First-principles data

Bi3InSe6 (space group R3m)
functional: rVV10
theoretical band gap Eg: 0.34 eV
measured: Bi1.5In0.5Se3 (alloy, R-3m): band gap = 0.6 eV (film, optical)

PtRb2Se2 (space group Immm), ε_biax = +3.6% in the (100) plane
functional: GLLB-SC
theoretical band gap Eg: 2.06 eV

KNa3S2 (space group P-4m2)
functional: r2SCAN
theoretical band gap Eg: 2.91 eV

Ag4Ba3Se6Sr (space group Cm)
functional: B3PW91
theoretical band gap Eg: 2.33 eV

NbTaV (space group P3m1)
functional: HSE06
theoretical band gap Eg: 0.00 eV

ordered Si0.5Sn0.5 (space group P-6m2)
functional: B3PW91
theoretical band gap Eg: 1.05 eV

BrOSc (space group C2/m)
functional: r2SCANh
theoretical band gap Eg: 4.53 eV

Ca2NiPd (space group Fm-3m), on the lattice of Ca2PtPd
functional: HSE06
theoretical band gap Eg: 0.00 eV

IMg2P (space group R3m)
functional: PBEsol
theoretical band gap Eg: 1.17 eV

Ag5Cd (space group F-43m)
functional: HISS
theoretical band gap Eg: 0.00 eV

O4Sc2Zn (space group Fd-3m)
functional: r2SCAN
theoretical band gap Eg: 3.66 eV

IrKS2 (space group R3m), -1.5% [0001] uniaxial strain
functional: SOGGA11-X
theoretical band gap Eg: 4.40 eV

ordered Au4Sn0.5Si0.5 (space group P-42m)
functional: HSE06
theoretical band gap Eg: 0.00 eV

MgNSSc (space group P4/mmm)
functional: HSE06
theoretical band gap Eg: 1.63 eV

AlAu4 (space group Cmmm)
functional: HSE06
theoretical band gap Eg: 0.00 eV
measured: AlAu4 (P213): band gap = 0 eV (a metal, no gap)

F (space group Fmmm), pressure: 2 GPa
functional: HISS
theoretical band gap Eg: 6.79 eV

Cs2MgTe4Ti (space group I-42m)
functional: evGW@r2SCAN
theoretical band gap Eg: 3.64 eV

cubic AlN (space group F-43m), +0.75% [111] uniaxial strain
functional: LDA
theoretical band gap Eg: 3.21 eV
measured: unstrained AlN (zinc blende, F-43m): band gap = 5.34 eV (indirect)

Ag2Au3 (space group Immm)
functional: HSE12
theoretical band gap Eg: 0.00 eV

CCa2Os2Si2 (space group C2/m)
functional: r2SCAN+SOC
theoretical band gap Eg: 0.00 eV

TiHg (space group Pmma)
functional: PBEsol+DMFT
theoretical band gap Eg: 0.00 eV

C4MoV3 (space group Pmm2)
functional: HSE06
theoretical band gap Eg: 0.00 eV

W2InGaO8 (space group Imm2), at 3 GPa
functional: HSE12
theoretical band gap Eg: 0.00 eV

Ta3Mo2 (space group I4/mmm)
functional: HSE06
theoretical band gap Eg: 0.00 eV

CaMgSi3 (space group Pmn21)
functional: r2SCAN+D3(BJ)
theoretical band gap Eg: 0.00 eV

ordered Sr0.75Ca0.25O (space group Pm-3m)
functional: rSCAN
theoretical band gap Eg: 3.76 eV

Al4NSb3 (space group I-42m), +1.5% [110] uniaxial strain
functional: PBEsol
theoretical band gap Eg: 0.00 eV

InNbO4 (space group Pnc2), biaxially strained by +2.4% in the (001) plane, cell otherwise fixed
functional: r2SCAN
theoretical band gap Eg: 3.57 eV

BaCu4Sb4Sr3 (space group C2/m)
functional: r2SCAN+SOC
theoretical band gap Eg: 0.00 eV

Hf3S2Se3Te (space group Cm)
functional: HISS
theoretical band gap Eg: 0.83 eV

BMg3N3 (space group P4/mmm), -1.2% [110] uniaxial strain
functional: HSE06
theoretical band gap Eg: 1.30 eV

1T-PdSe2, pressure: 15 GPa
functional: HSE12s
theoretical band gap Eg: 0.00 eV
measured: PdSe2 (layered pentagonal, Pbca) at ambient pressure: band gap = 0.5 eV (optical transmission and reflection)